First-principles data

We ran DFT (r2SCAN) on NiAl2 (I4/mmm) and found that its electronic density of states near the Fermi level (within about 0.2 eV) is 0.253 states/eV per atom and its average Fermi velocity is 7.972 10⁵ m/s.
When Ni4GeSn (P-6m2) (at 2.5 GPa) is calculated with DFT (r2SCAN), the average volume per atom is 12 Å³ per atom.
We ran DFT (r2SCAN) on SnSi2O6 (No. 21) and found that its me* is 0.62 m0.
We ran rev-vdW-DF2 on BN (Fmm2) (+3% biaxial strain in the (010) plane) and found that its average volume per atom is 10 Å³ per atom. In the lab, unstrained BN (F-43m) shows a volume of 5.91 Å³/atom (diffraction).
We ran DFT (PBE) on LaScSi2O7 (No. 5) (remark: doubtful) and found that its direction-averaged hole mass mh (harmonic mean) is 2.071 m0.
When MnFe2Pd3 (No. 47) is calculated with MACE-MPA-0 (machine-learned potential), the K0 is 156 GPa.
We ran PET-OMAD-S (machine-learned potential) on BaS (barium sulfide) (No. 194) (initial structure: wurtzite) and found that its E − E_rocksalt is 123.7 meV atom⁻¹.
When Al4PAs3 (Pmm2) (+2% biaxial strain in the (001) plane) is calculated with LAK, the strain energy is 7.192 meV atom⁻¹ and the mean in-plane stress (negative in compression) is 2.469 GPa.
We ran DFT (PBE) on ScInGa2O6 (No. 164) (sheared by +4.5% between the [0001] and [1-100] axes) and found that its direction-averaged hole mass mh (harmonic mean) is 1.838 m0, its strain energy is 6.959 meV atom⁻¹ and its tangential stress is 4.230 GPa.
When Cd3SiO5 (tricadmium silicate) (No. 129) is calculated with DFT (PBEsol) (remark: doubtful), the direction-averaged hole mass mh (harmonic mean) is 1.109 m0.
We ran DFT (PBE) on cubic Laves phase ScAl2 and found that its K0 is 88 GPa.
When Co6HfSiGe5 (P6mm) is calculated with DFT (PBE), the electronic density of states near the Fermi level (within about 0.4 eV) is 0.649 states/eV per atom.
We ran DFT (PBEsol) on ordered In0.5Ga0.5AlS3 (No. 164) (remark: without LO-TO splitting) and found that its highest Γ-point phonon frequency is 483 cm^-1.
When TiCrN2 (No. 123) ((110) biaxial strain, ε = -1.2%) is calculated with DFT (LDA), the average volume per atom is 9 Å³ per atom.
We ran DFT (PBE) on CdPbSSe (No. 8) and found that its me* is 0.54 m0.
We ran DFT (LDA) on ScGaAl2As4 (No. 139) (lattice fixed to that of ScInAl2As4) and found that its electronic density of states near the Fermi level (within about 0.2 eV) is 0.459 states/eV per atom.